Simulation summary

According to LDA, TiBiFe₂O₆ (space group R3, No. 146) has a magnetic moment of 0.02 μB per atom.

According to LDA, LiAgF2 (space group I41/amd) has a cell length a of 4.496 Å, a unit-cell parameter c of 8.893 Å, a crystallographic density Dx of 5.647 g/cc and an average nearest-neighbour interatomic distance of 1.958 Å.

According to PBE0, Na₅CoSO₂ (space group P4/mmm, No. 123) ((001) biaxial strain, ε = -1%) has a magnetic moment of 0.22 μB per atom.

At the PBEsol level, SnGeSeTe (space group Pmm2, No. 25) ((001) biaxial strain, ε = +0.75%) (remark: without LO-TO splitting) shows a highest-frequency Γ mode without LO–TO splitting of 156 1/cm.

According to LDA, SnTi₂O₆ (space group C222, No. 21) (remark: doubtful) has a directional harmonic mean hole mass ⟨1/mh*⟩⁻¹ of 2.709 mₑ.

At the PBEsol level, cubic BaTiO₃ (space group Pm3̄m, No. 221) (remark: doubtful) shows a directional harmonic mean hole mass ⟨1/mh*⟩⁻¹ of 1.098 mₑ.

According to r2SCAN+rVV10, 1T-PtSe₂ ((0001) biaxial strain, ε = +1.5%) has a density of states N(E) averaged over approximately EF ± 0.2 eV of 0.204 states/eV per atom.

According to PW91, LaNiHgSi (space group Cmmm) has a density of states N(E) averaged over approximately EF ± 0.2 eV of 0.680 states/eV per atom.

At the GW (G₀W₀@PBEsol) level, MgSiN2 (space group R3m) shows a computed direct gap Eg,dir of 2.946 eV. As measured, MgSiN2 (Pna21) has a smallest direct gap of 6.35 eV (film, optical transmittance).

At the PBE level, CoNi₃Si₄ (space group Pm, No. 6) ((010) biaxial strain, ε = +1.5%) shows a density of states N(E) averaged over approximately EF ± 0.2 eV of 0.296 states/eV per atom, a strain energy of 1.450 meV per atom and an average in-plane stress (tensile positive) of 1.464 GPa.

At the PBEsol level, Ga₃Al₂P₅ (space group R3m, No. 160) (remark: doubtful: it includes the strain energy of another functional's geometry) shows a formation energy per atom of -0.47 eV atom⁻¹.

At the PBE level, W₆Cr₇ (space group R3̄m, No. 166) ((0001) biaxial strain, ε = -1.5%) (remark: doubtful: the average over energy may be far from the value at the Fermi level itself, and can even change the other way) shows a density of states N(E) averaged over approximately EF ± 0.4 eV of 1.046 states/eV per atom.

According to PET-OMat-S (machine-learned potential), PdNiGe₂ (space group Pmn2₁, No. 31) ((001) biaxial strain, ε = -0.75%) has a strain energy of 0.858 meV per atom and an average in-plane stress (tensile positive) of -1.214 GPa.

According to WC, Ta5TiC6 (space group Cmmm) has a volume of 10.9 Å^3/atom.

At the r²SCAN level, TiNbCu4 (space group Amm2) (+1% biaxial strain in the (001) plane) shows a density of states N(E) averaged over approximately EF ± 0.2 eV of 0.541 states/eV per atom, a strain energy of 1.399 meV per atom and an average in-plane stress (tensile positive) of 1.899 GPa.

At the B3LYP level, zinc-blende CdS (space group F-43m) (-1.5% uniaxial strain along [001]) shows a computed band gap of 2.34 eV. In the lab, unstrained CdS (sphalerite, F-43m) shows a band gap of 2.42 eV (298 K).

At the PBE+D3(BJ) level, WMoS₂Se₂ (space group P3m1, No. 156) ((0001) biaxial strain, ε = +2%) shows a cell length a of 3.279 Å, a unit-cell parameter c of 12.35 Å, a crystallographic density Dx of 7.248 g/cc, an average nearest-neighbour interatomic distance of 2.462 Å, a shortest W–neighbor distance in the first coordination shell of 2.427 Å and a distance from W to its farthest first-shell neighbor of 2.543 Å.

According to SevenNet-l3i5 (machine-learned potential), InAlSb₂ (space group Pmn2₁, No. 31) ((100) biaxial strain, ε = +0.75%) has a volume of 33.4 Å^3/atom.

At the r²SCAN level, NaLaFeTaO₆ (space group F4̄3m, No. 216) (pressure: 6 GPa) shows a density of states N(E) averaged over approximately EF ± 0.2 eV of 0.386 states/eV per atom, a spin polarization near the Fermi level of -100 % and a largest single-site spin moment (m_max) of 0.911 μ_B.

At the MEAM (force field) level, Co₂Pd (space group P3̄m1, No. 164) shows a lowest zone-centre optic mode frequency (negative when imaginary) of 156.8 1/cm.

At the PBE level, CsCl-type NiGa shows a crystallographic density Dx of 8.566 g/cc, an average nearest-neighbour interatomic distance of 2.529 Å, a cell length a of 2.920 Å and a ⟨d⟩ from the Ga site to its 8 NNs of 2.529 Å. Experimentally, NiGa (Pm-3m) has a = 2.892 Å (diffraction).

According to PBE, GeSi₃ (space group P2/m, No. 10) has a lowest zone-centre optic mode frequency (negative when imaginary) of 76.29 1/cm.

At the r²SCAN level, PbTi₂SnO₆ (space group P4mm, No. 99) ((110) biaxial strain, ε = -0.75%) shows a computed direct gap Eg,dir of 2.346 eV.

At the PBE level, LiBeAs (space group P4/nmm) (-1% uniaxial strain along [100]) shows a conduction-band effective mass of 0.30 mₑ.

At the PBE level, CaLa₂ZrO₆ (space group P2₁/c, No. 14) (remark: doubtful: it includes the strain energy of another functional's geometry) shows a formation energy per atom of -3.35 eV atom⁻¹.

At the PBEsol level, Ge₂SSe₃ (space group C2, No. 5) ((001) biaxial strain, ε = -1.2%) shows a conduction-band effective mass of 0.52 mₑ.

According to LDA, In₂SeS (space group R3m, No. 160) (remark: without LO-TO splitting) has a highest-frequency Γ mode without LO–TO splitting of 273 1/cm.

At the PBE level, CaSnSe₂ (space group R3̄m, No. 166) ((112̄0) biaxial strain, ε = +0.75%) shows a volume of 27.9 Å^3/atom.

According to PW91, HfZr₃Se₈ (space group Pmmm, No. 47) (remark: doubtful) has a density of states N(E) averaged over approximately EF ± 0.4 eV of 0.395 states/eV per atom.

At the PBE level, In₂GaP₂As (space group P3m1, No. 156) shows a cell length a of 4.163 Å, a unit-cell parameter c of 10.20 Å, a crystallographic density Dx of 4.732 g/cc and an average nearest-neighbour interatomic distance of 2.497 Å.

At the HSE06 level, SnO2 (space group P6222) shows a computed direct gap Eg,dir of 3.746 eV. In experiments on SnO2 (P42/mnm), the band gap is 3.6 eV (300 K, optical).

At the PBE level, ZrTi₂GeO₈ (space group P2, No. 3) (uniaxial [010] strain of +1.5%) shows a distance from Zr to its farthest first-shell neighbor of 2.130 Å and an average transverse strain of -0.579 %.